{"compound": "NbW5", "space_group": "C2/m", "method": "PET-OMAD-S (machine-learned potential)", "formation energy per atom [eV per atom]": -0.03}
{"compound": "SrCu2O2", "space_group": "I4_1/amd", "method": "GLLB-SC", "hole conductivity effective mass (directional harmonic mean) [m_0]": 1.090}
{"compound": "WSCl4", "space_group": "P-1", "method": "r2SCAN+D3(BJ)", "V/N [Å³ per atom]": 25.7, "experimental value": "volume = 26.27 Å³/atom (diffraction)"}
{"compound": "CH3F2NOS", "space_group": "P-1", "method": "HSE06+BSE", "binding energy Eb of the lowest-energy direct exciton [eV]": 3.078, "optical gap (lowest bright exciton) [eV]": 5.319, "refractive index n at 589 nm with electron-hole interaction": 1.606}